DFT results

[DFT-PBE] SrAgOF in No. 129: cell parameter a = 3.833 Å, c = 8.728 Å, crystal density = 5.970 g cm⁻³, mean nearest-neighbour distance = 2.496 Å, shortest F–neighbor distance in the first coordination shell = 2.451 Å, longest F bond length in the first coordination shell = 2.710 Å
[DFT-PBEsol] IrRh₂Al₃ in No. 12, ε_biax = -3.6% in the (001) plane: average of the two in-plane principal stresses (tension taken as positive) = -19.03 GPa
[DFT-PBEsol] Mg₂GeSiN₄ in No. 82: V/N = 11.2 Å^3/atom
[DFT-PBE] Na₂OsO₄ in No. 189, ε_biax = -3.6% in the (0001) plane: out-of-plane strain ε⊥ for the (0001) orientation = 1.255 %
[DFT-PBEsol] BaSrHfTiO₆ in No. 47: V/N = 13.1 Å^3/atom
[DFT-PBE] HfTiGe2O8 in I-4m2, on the lattice of HfSnGe2O8: mean nearest-neighbour distance = 1.848 Å, average nearest-neighbor distance at the 8-coordinate Ti site = 2.187 Å
[PBE+U] EuRu2C2 in Fddd: cell parameter a = 6.191 Å, lattice parameter b = 9.139 Å, c = 9.978 Å
[DFT-PBE] PbGeNAs in No. 156 (remark: doubtful): avg. Fermi velocity vF = 9.698 10⁵ m/s
[rSCAN] ordered W₀.₂₅Mo₀.₇₅Te₂ in No. 187, uniaxially strained by +3% along [0001]: electron effective mass = 0.52 mₑ
[PET-MAD-S 1.6 (machine-learned potential)] Sc₂AlGaAs₄ in No. 123: lowest q = 0 optical phonon frequency ν_opt (minus sign if imaginary) = -40.26 1/cm
[PET-OMat-S (machine-learned potential)] PtNiSi₂ in No. 31, ε_biax = -1.6% in the (001) plane: total energy per atom referenced to zero strain = 5.747 meV/atom, average of the two in-plane principal stresses (tension taken as positive) = -4.203 GPa
[WC] Mg₂GeSiP₄ in No. 82, under 10 GPa pressure: calculated Eg (direct) = 0.252 eV
[DFT-HSE06] HfSSe, freestanding sheet (remark: doubtful): VBM depth below vacuum = 6.17 eV
[MACE-MPA-0 (machine-learned potential)] NiO in No. 166, uniaxially strained by -2.4% along [0001]: V/N = 9.5 Å^3/atom [experimental value: unstrained NiO (Fm-3m): volume = 9.08 Å³/atom (diffraction)]
[DFT-PBEsol] CoAgCuAl in I-4m2, +2% biaxial strain in the (001) plane: cell parameter a = 3.732 Å, c = 7.543 Å, crystal density = 8.133 g cm⁻³, mean nearest-neighbour distance = 2.639 Å, shortest Ag–neighbor distance in the first coordination shell = 2.639 Å, longest Ag bond length in the first coordination shell = 2.653 Å
[DFT-PBEsol] MgIn2S4 in Fd-3m: V/N = 22.2 Å^3/atom [experimental value: volume = 21.80 Å³/atom (diffraction)]